ordered Sn0.25Ge0.625Si0.125 (Pmm2), Ga dopant on a Si site, on 1 of 4 sublattice sites | r²SCAN | unit-cell parameter a 4.158 angstrom | lattice parameter b 4.123 angstrom | length of lattice vector c 11.85 angstrom | mean dopant-site bond length (CN = 4) 2.545 angstrom | relative change in mean atomic volume 0.156 %
H4MnPO5F (P-1), neutral vacancy on the H sublattice (site 4 of 4), 24-atom supercell, elemental reference states | HSE (remark: doubtful: it includes the strain energy of another functional's geometry) | E_f 1.86 eV
Y2Cu3AlGa (Cm) | LDA | electronic density of states near the Fermi level (within about 0.4 eV) 0.554 states/eV per atom | mixing enthalpy with respect to C2/m Y2Cu3Ga2 and C2/m Y2Cu3Al2 3.301 meV per atom
beta-GaNaO2, (010) surface, d_slab = 7.2 Å | GGA-PBEsol | γ_surf 1.13 J/m^2
BaSiP2O8 (C2/m), As dopant on a P site, on 1 of 8 sublattice sites | vdW-DF2 (remark: doubtful: it includes the strain energy of another functional's geometry) | substitution energy E_sub 4.74 eV
Ag6CaSr2 (P6/mmm), (10-10) surface, d_slab = 21.2 Å | GGA-PBEsol | electronic density of states near the Fermi level (within about 0.2 eV) 0.348 states/eV per atom
Ga4CaSrO8 (Imm2), neutral interstitial F, supercell of 28 atoms | r2SCAN+D3(BJ)-ATM | total spin magnetic moment of the cell 1 Bohr magnetons | highest spin magnetic moment among all atomic sites 0.736 Bohr magnetons
ZrLa2CaO6 (R-3), (10-10) surface, d_slab = 6.9 Å | GGA-PBEsol | γ_surf 1.01 J/m^2
In5RbS8 (C2/m), Se dopant on a S site (site 4 of 4), on 1 of 16 sublattice sites | r²SCAN | substitution energy E_sub 0.24 eV
MoTe2 (P-6m2), two-dimensional structure, number of layers: 1 | GLLB-SC | harmonic average of the effective mass of holes over crystal directions 0.646 m₀
Ni6Zn8Ga (R-3) | GGA-PBEsol | lowest zone-center optical phonon frequency (negative if imaginary) 46.27 cm⁻¹
scheelite-type BaMoO4 (I41/a), Gd substituting for Mo, 1 in 4 | GGA-PBEsol | theoretical largest eigenvalue gap in the neighborhood of the Fermi level 2.653 eV | theoretical E_gap (HOMO-LUMO) 0.124 eV [observed: undoped BaMoO4 (scheelite, I41/a): optical gap 4.5 eV (powder, ball-milled 5 h at 500 rpm, crystallite size 24 nm, UV-Vis absorption)]
SnCa6O8 (Fm-3m), Fe dopant on a Sn site, on 1 of 4 sublattice sites | RS-DDH | theoretical E_gap (HOMO-LUMO) 3.845 eV | total spin magnetic moment of the cell 2 Bohr magnetons | highest spin magnetic moment among all atomic sites 2.193 Bohr magnetons
Cu6HfZr2As6 (P-31m) | SG4 | electronic density of states near the Fermi level (within about 0.4 eV) 0.215 states/eV per atom
AlFe2B2 MAB phase | GGA-PBEsol | electronic density of states near the Fermi level (within about 0.4 eV) 0.493 states/eV per atom | degree of spin polarisation around EF -6.06 % | highest spin magnetic moment among all atomic sites 1.202 Bohr magnetons [observed: ordered moment 1.22 μB (for Fe, 5 K, SQUID saturation magnetization per Fe atom)]
MoZrSe4 (Cm), two-dimensional structure, 2 ML | HSE06+D3(BJ) (remark: doubtful) | ionization potential (IP) 6.23 eV
SnGe7Si4 (Pm), neutral vacancy on the Ge sublattice (site 2 of 7), supercell of 24 atoms | LDA | theoretical E_gap (HOMO-LUMO) 0.000 eV
Nb2Ni9Cu (P4/mmm), V substituting for Nb, 1 in 8 | GGA-PBEsol | substitution energy E_sub 0.25 eV
Rh8Cr (I4/mmm), neutral vacancy on the Rh sublattice (next to 2 Cr and 10 Rh), supercell of 27 atoms | GGA-PBEsol | electronic density of states near the Fermi level (within about 0.4 eV) 1.178 states/eV per atom
Y4Sc3InN8 (R3m), neutral Cu interstitial, 48-atom cell | r²SCAN | maximum host-atom displacement 0.349 angstrom
Co5Ta (Cmmm), (100) surface, d_slab = 5.3 Å | PET-OMat-S (machine-learned potential) | γ_surf 2.67 J/m^2
Y2ScInN4 (Pmm2), Ti substituting for In, 1 in 4 | GGA-PBEsol (remark: doubtful) | total spin magnetic moment of the cell 0.170 Bohr magnetons | highest spin magnetic moment among all atomic sites 0.040 Bohr magnetons
AgBC4N4 (P-43m), P dopant on a N site, on 1 of 16 sublattice sites | r²SCAN | theoretical largest eigenvalue gap in the neighborhood of the Fermi level 3.823 eV | theoretical E_gap (HOMO-LUMO) 3.823 eV
Au (R-3m), (0001) surface, d_slab = 4.8 Å | PBEsol+D3(BJ) | electronic density of states near the Fermi level (within about 0.2 eV) 0.313 states/eV per atom
ZrCdTlF7 (Cmcm), neutral vacancy on the Tl sublattice, supercell of 40 atoms | MS0 | total spin magnetic moment of the cell 0.999 Bohr magnetons | highest spin magnetic moment among all atomic sites 0.477 Bohr magnetons
Mn2RbCsBr6 (P-6m2) | SOGGA (remark: not the ground state) | arithmetic mean of the Voigt and Reuss shear moduli 4.94 GPa | E_Hill 13.35 GPa | highest Γ-point phonon frequency of the simulation cell 226.8 cm⁻¹ | highest spin magnetic moment among all atomic sites 4.364 Bohr magnetons | mixing enthalpy with respect to P63/mmc CsMnBr3 and P63/mmc RbMnBr3 0.605 meV per atom | Poisson's ratio (Voigt–Reuss–Hill average) 0.353
ZrHf2S4Se2 (Cm) | GGA-PBEsol | theoretical minimum vertical band gap 0.867 eV
PtHfGe (Pnma), (001) surface, d_slab = 19.1 Å | HSE | theoretical VBM–CBM gap 0.00 eV
Ir2NpSi2 (P4/nmm), (100) surface, d_slab = 6.1 Å | GGA-PBEsol (remark: not the ground state) | average nearest-neighbor distance ⟨dNN⟩ 2.488 angstrom | slab thickness between the outermost nuclei 4.356 angstrom | min. internuclear distance 2.319 angstrom
OsCs2Cl5Br (I4mm), (100) surface, d_slab = 14.6 Å | HSE | magnetic moment per atom 0.22 μB/atom
AuPt2Ba6 (P-31m), neutral vacancy on the Ba sublattice, 27-atom supercell, elemental reference states | PET-OMat-S (machine-learned potential) | E_f 1.82 eV
SO3 (P21/c), V substituting for S, 1 in 8 | HSE06+D3(BJ) | theoretical largest eigenvalue gap in the neighborhood of the Fermi level 2.370 eV | theoretical E_gap (HOMO-LUMO) 2.297 eV | total spin magnetic moment of the cell 1 Bohr magnetons | highest spin magnetic moment among all atomic sites 0.729 Bohr magnetons